First-principles data

According to OFR2, MgCd2Hg2S5 (I-4m2) has a computed minimum direct band gap of 0.799 eV.
At the HSE03 level, a (11-20)-cut slab of Sr2BiI (thickness t ≈ 10 Å (ordered-cell indices), Sb substitution at the outermost Bi sites) shows a computed minimum direct band gap of 1.324 eV.
According to HSE, the (010) surface of InGaNAs (Cm) (3.7 Å film) has a computed minimum direct band gap of 2.356 eV.
According to HSE, the (010) facet of CdS (cadmium sulfide) (Pmmn) (12.7 Å thick film) has a computed minimum direct band gap of 2.482 eV. In the lab, bulk CdS (P63mc) shows a band gap of 2.42 eV.
At the GGA-PBEsol level, PbO2 (lead dioxide) (I4/m) shows a computed minimum direct band gap of 0.621 eV.
According to HSE06@PBE, Na3BiO4 (P2/c) has a computed minimum direct band gap of 2.715 eV. Measurements on it find a band gap of 2.61 eV (monoclinic, powder).
According to r²SCAN+D3(BJ), RbSiH3 (P21/m) has a computed minimum direct band gap of 2.496 eV.
At the GGA-PBEsol level, PtGeTe (Pca2_1) (remark: doubtful: the gap is so narrow that the bands may be crossed or inverted) shows a computed minimum direct band gap of 0.476 eV.
At the HSE level, the (110) facet of Cd2SSe (I-42d) (6.3 Å thick film) shows a computed minimum direct band gap of 2.499 eV.
According to GGA-PBEsol, the (001) facet of MgHf2O5 (Cmcm) (10.4 Å thick film) has a computed minimum direct band gap of 3.833 eV.
At the PBEsol+D3(BJ) level, a two-dimensional (2D) nanosheet of AlGeTe3 (P-31m) (layer number N = 1) shows a computed minimum direct band gap of 1.352 eV.
At the HISS level, the (010) facet of MgCdO2 (Pmmn) (9.0 Å thick film) shows a computed minimum direct band gap of 3.847 eV.
At the HSE level, TlTaSe3 (Pnma) shows a computed minimum direct band gap of 0.955 eV.
At the HSE level, the (010) facet of Ge2Si5C (Cm) (5.5 Å thick film) (remark: doubtful: the cells may differ in a second way, such as a distortion that only some of them made, so their differences needn't come from the stated change) shows a computed minimum direct band gap of 0.483 eV.
According to PBEsol+D3, the (010) facet of Lu2Si2O7 (lutetium pyrosilicate) (P2_1/c) (15.9 Å thick film) has a computed minimum direct band gap of 4.055 eV. In the lab, bulk Lu2Si2O7 (C2/m) shows an optical gap of 7.15 eV (10 K, exciton peak in synchrotron VUV luminescence excitation).
According to HSE, the (100) facet of MgCu2SiSe4 (I-42m) (8.5 Å thick film) (remark: doubtful: the cells may differ in a second way, such as a distortion that only some of them made, so their differences needn't come from the stated change) has a computed minimum direct band gap of 1.861 eV.
At the HSE level, a (11-20)-cut slab of RbNaTlBi (approximately 11 Å thick, indexed in the unit cell of the ordered structure) shows a computed minimum direct band gap of 1.107 eV.
At the mBEEF level, SiSn (Pnnm) shows a computed minimum direct band gap of 1.137 eV.
According to HSE12, the (001) facet of SrY2F8 (C2) (5.1 Å thick film) has a computed minimum direct band gap of 9.143 eV.
At the HSE level, the (001) facet of tetragonal scheelite lutetium niobate (10.7 Å thick film) shows a computed minimum direct band gap of 5.342 eV.
At the GGA-PBEsol level, the (100) facet of Cs2TeCl4Br2 (I4/mmm) (3.8 Å thick film) shows a computed minimum direct band gap of 2.801 eV.
According to sX-LDA, the (100) facet of NaLiTe (P4/nmm) (11.2 Å thick film) has a computed minimum direct band gap of 2.175 eV.
At the HISS+SOC level, a (010)-cut slab of Li2TlCl3 (approximately 8 Å thick, indexed in the unit cell of the ordered structure) shows a computed minimum direct band gap of 4.456 eV.
According to optB88-vdW, a two-dimensional (2D) nanosheet of WMoS3Se (Pmc2_1) (2L) has a computed minimum direct band gap of 1.412 eV.
According to HSEsol+SOC, the (11-20) facet of RbMgIrCl6 (P312) (12.5 Å thick film) has a computed minimum direct band gap of 2.358 eV.
At the HSE level, CaBiO2I (I4mm) shows a computed minimum direct band gap of 3.144 eV.
According to LDA, a (001)-cut slab of CaO2 (calcium peroxide) (about 14 Å thick, with magnesium in place of the outermost calcium) has a computed minimum direct band gap of 2.216 eV.
At the rev-vdW-DF2 level, a sheet of HfZrS4 (C2/m) (2 layers) shows a computed minimum direct band gap of 1.168 eV.
According to HSE, the (11-20) surface of CsCaSbBr6 (P312) (7.3 Å film) has a computed minimum direct band gap of 3.834 eV.
According to HSE, AgSnCl3 (R-3) has a computed minimum direct band gap of 3.901 eV.
According to HISS, NbVO5 (P2_1/m) has a computed minimum direct band gap of 4.550 eV.
According to r²SCAN, IrF3 (iridium trifluoride) (R-3c) has a computed minimum direct band gap of 1.800 eV.